1. BaAuAs2 (Cmcm): r2SCAN meta-GGA V/N 25.1 Å³/atom
2. SnSi2Ge (Cm): HISS V/N 23.7 Å³/atom
3. Cd<sub>2</sub>Be<sub>2</sub>S<sub>3</sub>Se (Amm2): optB86b-vdW V/N 20.1 Å³/atom
4. Mg<sub>3</sub>Au<sub>4</sub>Sn (Im-3m): r2SCAN meta-GGA V/N 18.4 Å³/atom
5. GeSnSSe (Cm): SevenNet-0 (machine-learned potential) (remark: doubtful: it relaxed to a cell whose proportions differ from the given one's by over 8%) V/N 26.0 Å³/atom
6. CrFeCoPb (F-43m): DFT (PBEsol) V/N 13.4 Å³/atom
7. chalcopyrite zinc tin diarsenide, (001) plane strained biaxially by -0.5%: HSE06 hybrid DFT V/N 25.4 Å³/atom; vs lab value: unstrained ZnSnAs2 (I-42d): volume 25.04 Å³/atom (diffraction)
8. KRbMg2As2 (P4mm): PBEsol+D3 V/N 26.8 Å³/atom
9. 2H-CuAlO2 (P63/mmc): DFT-LDA V/N 9.6 Å³/atom; vs lab value: volume 9.99 Å³/atom (diffraction)
10. Sr2Lu2Cu2Se3S3 (Cm): PET-OMAD-S (machine-learned potential) V/N 21.7 Å³/atom
11. MgGeO3 (R32): DFT (PBEsol) V/N 9.7 Å³/atom; vs lab value: MgGeO3 (C2/c): volume 10.88 Å³/atom (293 K, diffraction)
12. Na2O (P42/mnm): PET-MAD-S 1.6 (machine-learned potential) V/N 16.3 Å³/atom; vs lab value: Na2O (Fm-3m): volume 14.25 Å³/atom (diffraction)